Computed values

| Formula | Symmetry | System | measured | Method | Remark | Result |
|---|---|---|---|---|---|---|
| CdF₄Zn | - | freestanding sheet, uniaxial Δa/a0 = +3.6% at fixed transverse dimensions, with a the shortest lattice vector | - | HSE06@PBE | - | valence band maximum below the vacuum level 10.54 eV |
| trigonal AgCl₂Cu | P3m1 | at p = 6 GPa | - | PBE | - | calculated Eg 0.52 eV |
| orthorhombic KLaO₆Sn₂ | Pmm2 | - | - | MACE-MPA-0 (machine-learned potential) | - | Voigt–Reuss–Hill shear modulus 81.99 GPa; Hill Young's modulus EH 207.5 GPa; νH 0.266; longitudinal sound velocity vl (polycrystalline) 6.464 km s⁻¹; aggregate shear-wave velocity VS 3.652 km s⁻¹; Debye temperature (elastic) 504.0 K |
| YTaCu2Si4 | P4mm | - | - | MACE-MPA-0 (machine-learned potential) | - | Voigt–Reuss–Hill shear modulus 68.88 GPa; Hill Young's modulus EH 175.2 GPa; single-crystal elastic constant C11 184.2 GPa; single-crystal elastic constant C12 92.39 GPa; single-crystal elastic constant C13 99.26 GPa; single-crystal elastic constant C33 203.8 GPa |
| hcp technetium | P6₃/mmc | [1-100] axis strained uniaxially by +2.4% | unstrained Tc (P63/mmc): volume 14.30 Å³/atom (diffraction) | PBE | - | V/N 14.7 Å³/atom |
| CsCl-type RbBr | Pm-3m | - | RbBr (Fm-3m): highest zone-centre phonon 88 cm⁻¹ (film, far-infrared transmission) | PBE | without LO-TO splitting | ω_max(Γ) 62 cm⁻¹ |
| monoclinic Hf₂N₄TiZr | Cm | under biaxial strain of +3% in the (010) plane, other dimensions fixed | - | PET-OMAD-S (machine-learned potential) | - | elastic strain energy 33.51 meV/atom; mean in-plane normal stress in the tension-positive convention 15.41 GPa |
| cubic CdCoTb₄ | F-43m | - | - | PBE | - | V/N 25.5 Å³/atom |
| monoclinic GaO₃Rb₃ | C2/m | - | - | PBEsol | - | V/N 19.8 Å³/atom |
| Sc2Te3 | R-3m | - | Sc2Te3 (Fddd): volume 29.41 Å³/atom (298 K, diffraction) | PBE+D3(BJ) | - | V/N 28.4 Å³/atom |
| tetragonal CSi₃ | P-4m2 | under biaxial strain of +1.2% in the (001) plane | - | SevenNet-0 (machine-learned potential) | doubtful: it relaxed to a cell whose proportions differ from the given one's by over 8% | elastic strain energy 1.647 meV/atom; mean in-plane normal stress in the tension-positive convention 1.532 GPa |
| orthorhombic Hf₃N₂O₃ | Cmcm | at p = 6 GPa | - | rSCAN | - | calculated Eg 3.79 eV |
| AlB2-type TaB2 | P6/mmm | at 2 GPa | TaB2 (P6/mmm) at ambient pressure: volume 8.90 Å³/atom (diffraction) | PBE | - | V/N 9.1 Å³/atom |
| trigonal BGaP₂ | P3m1 | under biaxial strain of -1% in the (0001) plane | - | PW91 | - | minimum optical phonon frequency ω_min at the Γ point (imaginary modes negative) 115.9 cm⁻¹ |
| Ge₅S₄Se₄Sn₃ | - | freestanding sheet, biaxial in-plane strain ε = +2% | - | GLLB-SC | - | hole effective mass (harmonic mean over directions) 0.288 m_e |
| monoclinic silicon carbide (SiC) | Cm | - | SiC (α (6H), P63mc): density 3.2 g/cm³ | PBEsol | - | ρ 3.024 g/cm³; mean NN distance 1.784 Å; a 10.03 Å; cell length b 2.913 Å; lattice parameter c 6.076 Å; β (conventional cell) 97.01 deg |
| hexagonal BiNa₆P | P-6m2 | - | - | PBEsol | - | minimum optical phonon frequency ω_min at the Γ point (imaginary modes negative) 53.70 cm⁻¹ |
| orthorhombic AgBiIn | Imm2 | [010] axis strained uniaxially by +1% | - | r2SCAN | - | a 3.192 Å; cell length b 4.410 Å; lattice parameter c 10.72 Å; ρ 9.497 g/cm³; mean NN distance 3.123 Å; minimum first-shell coordination distance d_min of Bi 3.192 Å |
| InGaAl2P4 | P3m1 | - | - | GFN1-xTB (tight binding) | - | minimum optical phonon frequency ω_min at the Γ point (imaginary modes negative) 48.20 cm⁻¹ |
| trigonal HgS₂Zn | P3m1 | - | - | SevenNet-l3i5 (machine-learned potential) | - | V/N 23.5 Å³/atom |
| rhombohedral yttrium orthoaluminate (YAlO₃) | R-3c | at p = 2 GPa | YAlO3 (Pnma) at ambient pressure: density 5.37 g/cm³ (298 K, Ce-activated) | PBEsol | - | a 5.241 Å; lattice parameter c 12.55 Å; ρ 5.469 g/cm³; mean NN distance 1.950 Å; ⟨d⟩ from the Y site to its 12 NNs 2.616 Å |
| Ga₂SSeTe | - | freestanding sheet | - | PBEsol | doubtful | workfunction 5.17 eV |
| trigonal Ge₄SiSn₃ | P3m1 | under biaxial strain of -0.5% in the (11-20) plane | - | PBE | - | calculated Eg 0.00 eV |
| hexagonal CaTaTe₃ | P6₃/mmc | - | - | PET-OMat-S (machine-learned potential) | - | V/N 30.1 Å³/atom |